Computed values

Task: estimate the revPBE result for a (100)-oriented Mn$_{2}$HgS$_{3}$ surface (#44) (6.1 Å film).
Answer: net spin moment 1.7 Bohr magnetons per atom

Task: estimate the r2SCAN result for the (010) surface of MnFe3 (Cmmm) (6.0 Å film).
Answer: net spin moment 3.0 Bohr magnetons per atom

Q: What does PBEsol give for a (110) film of CoAgAl$_{2}$ (about 8 Å thick (on the ordered crystal's own axes), with Ru for the outermost Al)?
A: The net spin moment is 0.5 Bohr magnetons per atom.

Task: estimate the PBEsol result for orthorhombic cobalt ditelluride.
Answer: net spin moment 0.1 Bohr magnetons per atom

Q: What does LDA give for Fe$_{2}$ZnGe (#123)?
A: The net spin moment is 0.4 Bohr magnetons per atom.

Q: What does LDA give for a (100) film of vanadium(IV) oxide (about 11 Å thick, with Se for the outermost O) (remark: doubtful: the cells may be in different spin or electronic states, so their differences needn't come from the stated change)?
A: The net spin moment is 0.3 Bohr magnetons per atom.

Q: What does r2SCAN give for CoCu$_{2}$ (#139)?
A: The net spin moment is 0.6 Bohr magnetons per atom.

When Ni (Fm-3m) is measured, the saturation moment per atom is 0.616 μB.
Q: What does LDA give for face-centered cubic nickel?
A: The net spin moment is 0.6 Bohr magnetons per atom.

Q: What does PBEsol give for a (10$\bar{1}$0)-oriented MnFeTe$_{2}$ surface (#164) (7.0 Å film)?
A: The net spin moment is 1.2 Bohr magnetons per atom.

Q: What does PBEsol give for CoNi2O3 (P-3m1)?
A: The net spin moment is 0.9 Bohr magnetons per atom.

Task: estimate the LDA result for a (100)-oriented C38-type manganese aluminum germanide surface (3.8 Å film).
Answer: net spin moment 1.0 Bohr magnetons per atom

Task: estimate the PBEsol result for CoPtB (#69).
Answer: net spin moment 0.3 Bohr magnetons per atom

Q: What does r2SCAN+rVV10 give for TaFe (#221)?
A: The net spin moment is 0.5 Bohr magnetons per atom.

Task: estimate the vdW-DF-cx result for a (001)-oriented β-cobalt metal surface (12.1 Å film).
Answer: net spin moment 1.6 Bohr magnetons per atom

Q: What does LDA give for a (001) film of CoPt (about 9 Å thick ({311} on the underlying cubic axes), with Ir for the outermost Pt)?
A: The net spin moment is 1.1 Bohr magnetons per atom.

Task: estimate the AM05 result for a (11$\bar{2}$0)-oriented CoRhAl surface (#156) (6.7 Å film).
Answer: net spin moment 0.5 Bohr magnetons per atom